crystal	space group	case	theory	remark	cell volume per atom [Å³ per atom]	observed
graphite (C)	P63/mmc	-	DFT-LDA	-	8	volume = 8.82 Å³/atom (diffraction)
ZrW3Si4	Cmc21	-	DFT (PBEsol)	-	15	-
VNbO4	Cmmm	-2% uniaxial strain along [100]	DFT (PBEsol)	-	11	-
LiVF3	P63/mmc	-	DFT (PBEsol)	not the ground state	16	-
ordered Y3Al0.5Ga0.5N4	C2/m	-	PET-OMAD-S (machine-learned potential)	-	13	-
SrAl2HfO6	R32	-	r2SCAN meta-GGA	-	10	-
Mg3F2Br4	I4/mmm	-	RPBE	-	28	-
wurtzite InAs	P63mc	-	PET-MAD-S 1.6 (machine-learned potential)	-	28	InAs (F-43m): volume = 27.79 Å³/atom (diffraction)
ordered Cd0.5Hg0.5Se0.5Te0.5	R3m	-	DFT (PBE)	-	33	-
ordered Al0.75In0.25P	P-43m	-	DFT (PBEsol)	-	22	-
HfTaNbC3	P3m1	-1% uniaxial strain along [0001]	MACE-MPA-0 (machine-learned potential)	-	12	-
AlVO3	Pm-3m	-	r2SCAN meta-GGA	-	9	-
NaLiClBr	R3m	-	LAK	-	21	-
Sr2BiTaO6	Pmm2	-	rev-vdW-DF2	-	17	-
Li4CoF7	F-43m	-	PET-OMat-S (machine-learned potential)	-	12	-
CdMn2O4	Fddd	-	DFT (PBE)	-	12	-
Rb4Au7Sn2	R-3m	-	WC	-	30	volume = 29.88 Å³/atom (diffraction)
ordered ScGa0.5Al0.5O3	P-6m2	-	DFT (PBEsol)	-	11	-
MnFe2	Fmmm	-	DFT (PBEsol)	-	11	-
ordered GeS0.5Se0.5	R-3m	-	MACE-MPA-0 (machine-learned potential)	-	21	-
MoNbSe2Te2	P3m1	-	r²SCAN+D3(BJ)	-	24	-
Ag5Ge2	R-3m	-	MACE-MPA-0 (machine-learned potential)	-	19	-
zinc-blende VN	-	-	GFN1-xTB (tight binding)	-	10	VN (Fm-3m): volume = 8.77 Å³/atom (diffraction)
Lu4Ti3O12	R-3	-1% biaxial strain in the (0001) plane	DFT (PBEsol)	-	11	-